Calculated properties

formula & symmetry & case & functional & remark & result & observed \\
\hline
ZrWGe₂Si₂ & C2 & - & PET-OMat-S (machine-learned potential) & - & heat of formation -0.3 eV per atom & - \\
YScSi2O7 & C2 & - & GW (G0W0 from PBE) & - & computed direct band gap 7.706 eV & - \\
ordered W₀.₅Mo₀.₅S₂ & - & isolated sheet, +1% uniaxial strain along the shortest lattice vector & PBEsol & - & lattice constant a 3.175 angstrom; lattice parameter b 5.434 angstrom; average nearest-neighbor distance ⟨dNN⟩ 2.392 angstrom; out-of-plane distance between the outermost atoms 3.117 angstrom; shortest Mo–X distance (X in the first shell) 2.395 angstrom; longest center-to-vertex distance in the Mo coordination polyhedron 2.399 angstrom & - \\
GaS & R-3m & -3% uniaxial strain along [1-100], other dimensions held & HSE06@PBE & - & computed direct band gap 2.591 eV & GaS (3-layer polytype, R-3m): band gap = 2.55 eV (film, room-temperature photoluminescence) \\
InSbO₂S₂ & Cmmm & - & PET-MAD-S 1.6 (machine-learned potential) & without LO-TO splitting & highest phonon wavenumber at q = 0 (without LO–TO splitting) 628 cm^-1 & - \\
Fe2PdPt3Ni2 & Cmmm & - & EAM (force field) & without LO-TO splitting & highest phonon wavenumber at q = 0 (without LO–TO splitting) 251 cm^-1 & - \\
PbAs₂S₄ & Pnma & - & mBJ & - & computed bandgap energy 1.2 eV & - \\
delta-AuSn & P6₃/mmc & - & PBE+D3 & - & computed bandgap energy 0.0 eV & band gap = 0 eV (B8_1, a metal, no gap) \\
GeBi2STe3 & - & sheet & HSE06 & doubtful & VBM depth below vacuum 5.5 eV & - \\
elpasolite K₂NaAlF₆ & - & (111) plane strained biaxially by +1.5%, remaining dimensions unchanged & GLLB-SC & doubtful & directionally averaged hole effective mass (harmonic mean) 4.233 m_0 & - \\
Al3In & Pm-3m & +1.5% biaxial strain in the (111) plane & r2SCAN & without LO-TO splitting & highest phonon wavenumber at q = 0 (without LO–TO splitting) 257 cm^-1 & - \\
MgZnF4 & Cmmm & -1.5% biaxial strain in the (001) plane & LDA & doubtful & perpendicular strain ε⊥ along the (001) normal 1.340 % & - \\
SrTiB₄C₄ & P4/m & - & PET-OMAD-S (machine-learned potential) & - & B0 166 GPa & - \\
Ge2BiGaS5 & P3m1 & - & HSE03 & - & computed direct band gap 0.813 eV & - \\
HfZrSe₂Te₂ & - & isolated sheet, +1% uniaxial strain along the shortest lattice vector & PET-MAD-S 1.6 (machine-learned potential) & - & E_strained − E_unstrained 0.682 meV atom⁻¹; uniaxial stress (tension positive) 0.502 N/m & - \\
Pb₃SnTi₂O₉ & Pmm2 & - & r2SCAN0 & - & computed bandgap energy 4.1 eV & - \\
As₂Sb₂SeTe₅ & Pm & - & SevenNet-0+D3(BJ) (machine-learned potential) & - & volume 28 A^3/atom & - \\
PbSrTi₂O₆ & P4mm & - & PBEsol & - & volume 12 A^3/atom & - \\
FePt₂Ni & P4/mmm & 1.5 GPa & PBEsol & - & mean density of states in a window of roughly ±0.2 eV centred on EF 0.829 states/eV per atom; average Fermi velocity 3.454 10⁵ m/s; near-EF spin polarization -53.92 %; maximum spin magnetic moment on a single atom 3.200 μ_B & - \\
Zr₅CN₄ & C2/m & biaxial ε∥ = +0.8%, (100) plane & PET-OMat-S (machine-learned potential) & - & E_strained − E_unstrained 2.239 meV atom⁻¹; avg. in-plane stress (+ = tension) 3.571 GPa & - \\
Ti₄CN₃ & C2/m & - & LAK & - & mean density of states in a window of roughly ±0.2 eV centred on EF 0.350 states/eV per atom & - \\
In & Pm3̄m & 1 GPa & r2SCAN & - & mean density of states in a window of roughly ±0.2 eV centred on EF 0.509 states/eV per atom; average Fermi velocity 14.31 10⁵ m/s; elastic constant C11 95.00 GPa; elastic constant C12 20.50 GPa; elastic constant C44 -4.99 GPa & - \\
Ba₂AlNbO₆ & Fm3̄m & - & PBEsol & doubtful & effective mass of electrons 0.92 m_0 & - \\
δ3-MoN & - & 10 GPa & LDA & - & volume 9 A^3/atom & MoN (P63mc) at ambient pressure: volume = 10.01 Å³/atom (diffraction) \\
Ba₃ZrTi₂O₉ & Amm2 & biaxial ε∥ = +3%, (100) plane & PBE & - & lattice constant a 11.88 angstrom; lattice parameter b 6.085 angstrom; cell parameter along the c axis 6.140 angstrom; density 5.559 g cm⁻³; average nearest-neighbor distance ⟨dNN⟩ 2.105 angstrom; shortest Ba–X distance (X in the first shell) 2.770 angstrom & - \\
PrAuCd & P6₃/mmc & - & PBE & - & volume 24 A^3/atom & - \\
ScAl₃C₃ & P6₃/mmc & biaxial ε∥ = +1.5%, (0001) plane & PET-OMAD-S (machine-learned potential) & - & E_strained − E_unstrained 6.811 meV atom⁻¹; avg. in-plane stress (+ = tension) 6.115 GPa & - \\
AgInSTe & I2₁2₁2₁ & - & PBEsol & - & volume 28 A^3/atom & - \\
In₂ZnGe & Cmcm & - & PBE & - & density 6.589 g cm⁻³; average nearest-neighbor distance ⟨dNN⟩ 2.773 angstrom; lattice constant a 9.771 angstrom; cell parameter along the c axis 5.708 angstrom & - \\
Cd₃Mg₃S₅Te & P3m1 & - & PBEsol & - & lattice constant a 4.145 angstrom; cell parameter along the c axis 20.20 angstrom; density 3.858 g cm⁻³; average nearest-neighbor distance ⟨dNN⟩ 2.499 angstrom; shortest Cd–X distance (X in the first shell) 2.509 angstrom; longest center-to-vertex distance in the Cd coordination polyhedron 2.802 angstrom & - \\
Nb4TiC2N3 & P-6m2 & - & PBE & - & magnetization M 0.0 μB per atom & - \\
ScInGa₂O₆ & R3 & biaxial ε∥ = -0.75%, (0001) plane & r2SCAN & - & lattice constant a 5.186 angstrom; cell parameter along the c axis 13.90 angstrom; density 6.081 g cm⁻³; average nearest-neighbor distance ⟨dNN⟩ 1.966 angstrom; shortest In–X distance (X in the first shell) 2.105 angstrom; longest center-to-vertex distance in the In coordination polyhedron 2.246 angstrom & - \\